PBEsol run on Al3Hf3NNb2 (space group P6_3/mcm, hexagonal) finished: volume = 16.3 Å³ per atom
r2SCAN run on C6F2NaTa6 (space group P-4m2, tetragonal) finished: volume = 11.9 Å³ per atom
r2SCAN run on Be3Ir4Si (space group I4/mmm, tetragonal) finished: volume = 11.3 Å³ per atom
r2SCAN run on Ta8Ni7B6 (space group P-6) finished: volume = 12.2 Å³ per atom
r2SCAN run on AlHf6NiSb (space group I4cm, tetragonal) finished: volume = 20.0 Å³ per atom
r2SCAN run on BeCuLaS7Si2 (space group P3_1, trigonal) finished: volume = 20.7 Å³ per atom
r2SCAN+rVV10 run on Cd5F6Te3Tl2 (space group I-4m2, tetragonal) finished: volume = 23.3 Å³ per atom
r2SCAN run on Mg2NdSi2 (space group P4/mmm, tetragonal) finished: volume = 21.0 Å³ per atom
r2SCAN+rVV10 run on Al2Si8C9O (space group Pmc21) finished: volume = 10.5 Å³ per atom
r2SCAN run on AgCs2Ge9Rb (space group P4, tetragonal) finished: volume = 36.7 Å³ per atom
r2SCAN run on Mg2NZr2 (space group P-3m1, trigonal) finished: volume = 19.0 Å³ per atom
r2SCAN run on Ca3O12Ti2ZnZr2 (space group P4_2/n, tetragonal) finished: volume = 11.7 Å³ per atom
r2SCAN run on B3Mo8Zr18 (space group C2/m, monoclinic) finished: volume = 19.3 Å³ per atom
r2SCAN run on KLiN6Si4 (space group Cm, monoclinic) finished: volume = 10.8 Å³ per atom
r2SCAN run on Cu4GaY (space group Cmmm, orthorhombic) finished: volume = 15.0 Å³ per atom
r2SCAN run on AlY (space group Pm-3m, cubic) finished: volume = 23.4 Å³ per atom
r2SCAN run on BeN2Sn (space group Pna2_1, orthorhombic) finished: volume = 11.0 Å³ per atom
r2SCAN run on Mo2Ni3P (space group P4332) finished: volume = 11.8 Å³ per atom
r2SCAN run on InSi4Zr4 (space group Immm, orthorhombic) finished: volume = 18.3 Å³ per atom
r2SCAN run on titanium dioxide (TiO2) (space group I4/mmm, tetragonal) finished: volume = 11.9 Å³ per atom [observed: TiO2 (P42/mnm): volume 10.41 Å³/atom (diffraction)]
r2SCAN run on Hf3Nb2AlSn3 (space group P63/mcm) finished: volume = 19.8 Å³ per atom
PBEsol run on Cu2Mg9S10 (space group P-3m1, trigonal) finished: volume = 17.0 Å³ per atom
r2SCAN run on N2YZr4 (space group R-3m, rhombohedral) finished: volume = 17.9 Å³ per atom
r2SCAN run on Co2BeSi (space group Fm-3m) finished: volume = 9.4 Å³ per atom